Simulation summary

PmLuO₃ (Cm) by PBEsol => atomic volume 14 Å3/atom
La₂CI₂ (R-3m) by r²SCAN+D4 => formation enthalpy -1.1 eV per atom
marokite-type Mn₃O₄, double counting: following, kelvin: 600 by PBEsol+DMFT at 600 K => relative spectral weight of the magnetic ions at the poorer edge of that gap 65 %
pyrochlore Lu2V2O7 (Fd-3m) by PBE0 => net magnetic moment μ 0.2 μB per atom; vs experimental value: net moment = 0.176 μB/atom (at 5 K, by magnetisation measurements, on a polycrystal)
Cs3TlTeS (P-1) by optB86b-vdW => net magnetic moment μ 0.0 μB per atom
RbICl₂ (Pa-3) by r2SCAN => atomic volume 36 Å3/atom
GdLuPd₂ (Fm-3m) by r2SCAN => atomic volume 21 Å3/atom
Ca₅Cu₂O₄Cl₆ (I4/mmm) by r²SCAN+rVV10 => atomic volume 19 Å3/atom